First-principles data

| formula | space group | method | mean atomic volume [Å3/atom] | experiment |
|---|---|---|---|---|
| cubic potassium (K) | Im-3m, no. 229 | B3LYP | 75.3 | volume 72.23 Å³/atom (78 K, diffraction) |
| C15 HfZn2 | Fd-3m | LDA | 15.2 | volume 16.34 Å³/atom (diffraction) |
| monoclinic Li2In2SiSe6 | Cc, no. 9 | r²SCANh | 25.8 | volume 25.07 Å³/atom (296 K, diffraction) |
| Ho-211 (BaHo2CuO5) | - | PBE | 13.8 | volume 13.67 Å³/atom (diffraction) |
| tetragonal Li2EuGeS4 | I-42m, no. 121 | HSE06+D3 | 19.5 | - |
| potassium red bronze (KMo3O9) | - | PBE | 14.8 | volume 13.59 Å³/atom (diffraction) |
| orthorhombic strontium hafnate (SrHfO3) | Pnma, no. 62 | vdW-DF3-opt2 | 13.7 | - |
| orthorhombic Cs2AgF4 | Cmce, no. 64 | r²SCAN0 | 21.1 | Cs2AgF4 (I4/mmm): volume 21.27 Å³/atom (diffraction) |
| rock-salt TiN | Fm-3m | MACE-MPA-0 (a learned potential that was trained on PBE), at its own relaxed structure and not DFT's | 9.5 | volume 9.49 Å³/atom (diffraction) |
| ilmenite sodium bismuthate | R-3, no. 148 | r²SCAN+D4 | 14.1 | volume 14.31 Å³/atom (diffraction) |
| α-ThSi2-type LaSi2 | I41/amd | HSEsol | 21.3 | - |
| rock-salt strontium sulfide | - | rVV10 | 27.7 | volume 27.26 Å³/atom (diffraction) |
| C14 zirconium dialuminide | - | RPBE | 18.1 | - |
| orthorhombic copper thiophosphate (Cu3PS4) | Pmn21, no. 31 | HSE06 | 17.6 | volume 17.52 Å³/atom (diffraction) |
| monoclinic KYbSiS4 | P21, no. 4 | r2SCAN | 24.7 | volume 24.10 Å³/atom (298 K, diffraction) |
| C15 NdIr2 | - | rev-vdW-DF2 | 18.6 | volume 18.33 Å³/atom (diffraction) |
| hcp thulium | P63/mmc, no. 194 | r2SCAN | 30.5 | volume 30.27 Å³/atom (diffraction) |
| TlBiTe2 | R-3m | PBEsol | 33.8 | - |
| tetragonal Tl2CdSnSe4 | I-42m, no. 121 | PBEsol | 27.1 | - |
| pyrite-type MnSe2 | Pa-3 | r²SCAN+rVV10 | 21.5 | volume 22.02 Å³/atom (diffraction) |
| orthorhombic CsYCdSe3 | Cmcm, no. 63 | r²SCAN+D4 | 31.5 | volume 30.91 Å³/atom (153 K, diffraction) |
| Heusler Rh2CuSn | Fm-3m, no. 225 | r2SCAN | 14.6 | volume 14.51 Å³/atom (diffraction) |
| alpha-Ta2C | P-3m1 | r²SCAN+D3 | 13.7 | volume 13.77 Å³/atom (293 K, diffraction) |
| B2 LaMg | - | PBE+D3 | 29.7 | volume 31.05 Å³/atom (diffraction) |